Simulation summary

DFT (PBEsol) gives tetragonal RhK2CsO2 in #139 ((001) in-plane biaxial strain of +3%) an average volume per atom of 24.0 Å³/atom.
HSE06 hybrid DFT gives Ni2SiO4 in Fd-3m an average volume per atom of 9.3 Å³/atom. Experiment gives it a volume of 9.30 Å³/atom (296 K, diffraction).
GAM gives Sc2MnCuSi4 in Amm2 (on the lattice of Sc2MnCuGa4) a D(E) averaged from about 0.2 eV below to about 0.2 eV above E_F of 0.597 states/eV per atom, a spin polarization near the Fermi level of -2.31 % and a maximum spin magnetic moment on a single atom of 2.229 μB.
HSE06+D3 gives C2Cl6Zn in P21/c (at 2 GPa) a theoretical direct band gap of 4.833 eV.
rMS-RPBEl predicts that tetragonal TiZr4ScGe4 in #83 has a D(E) averaged from about 0.2 eV below to about 0.2 eV above E_F of 0.911 states/eV per atom.
HSE06+D3(BJ) gives rhombohedral P in #166 (starting from the C2/m structure) a D(E) averaged from about 0.2 eV below to about 0.2 eV above E_F of 0.095 states/eV per atom.
DFT-LDA predicts that tetragonal Ni3Pd3GeSi5 in #99 (-2.4% strain applied along the [110] axis) has a D(E) averaged from about 0.4 eV below to about 0.4 eV above E_F of 0.304 states/eV per atom.
DFT-LDA gives rhombohedral WHfCSi in #160 (under an applied pressure of 20 GPa) an average band velocity magnitude at E_F of 3.591 10⁵ m/s.
r2SCAN meta-GGA predicts that rhombohedral In2AgAu2Cu in #160 has a crystal density of 10.46 g/cc, a mean nearest-neighbour (NN) spacing of 2.709 Å, an a of 4.419 Å, a lattice constant c of 22.40 Å and an avg. NN distance at the Cu site (7 neighbors) of 2.876 Å.
DFT (PBEsol) predicts that chalcopyrite CdGeP2 in I-42d has a Hill-averaged shear modulus G_H of 37.30 GPa, a VRH-averaged elastic modulus E of 95.93 GPa, an elastic tensor component C11 of 110.8 GPa, an elastic tensor component C12 of 56.95 GPa and an elastic tensor component C13 of 59.07 GPa.
GW (G0W0 from LDA) gives CuAu-ordered GaP0.5As0.5 a theoretical direct band gap of 1.576 eV. In experiments on GaP0.5As0.5 (alloy, F-43m), the smallest direct gap is 2.04 eV (polycrystal, 1e+17 carriers per cm³, 300 K, electroreflectance).
BLYP gives tetragonal La2AsBi in #123 (remark: without LO-TO splitting) a highest phonon wavenumber at q = 0 (without LO–TO splitting) of 128 cm-1.
SevenNet-l3i5+D3(BJ) (machine-learned potential) gives tetragonal Y2Sr2O5 in #123 a lowest Γ-point phonon frequency excluding acoustic modes (imaginary reported as negative) of -123.8 cm-1.
DFT (PBEsol) predicts that SrCu2GeSb2 in P-3m1 (+2% biaxial strain in the (0001) plane) has a theoretical VBM–CBM gap of 0.00 eV.
TASK predicts that Fe5Si7 in I4mm (-3% biaxial strain in the (001) plane) has a D(E) averaged from about 0.4 eV below to about 0.4 eV above E_F of 0.482 states/eV per atom, a spin polarization near the Fermi level of -61.27 % and a maximum spin magnetic moment on a single atom of 1.514 μB.
MGGAC gives LiNbO3-type TiMgO3 in #161 (+0.75% strain applied along the [1-100] axis) (remark: doubtful: the k-points may have missed a band edge, or a crossing of bands) a m_e* of 1.88 mₑ.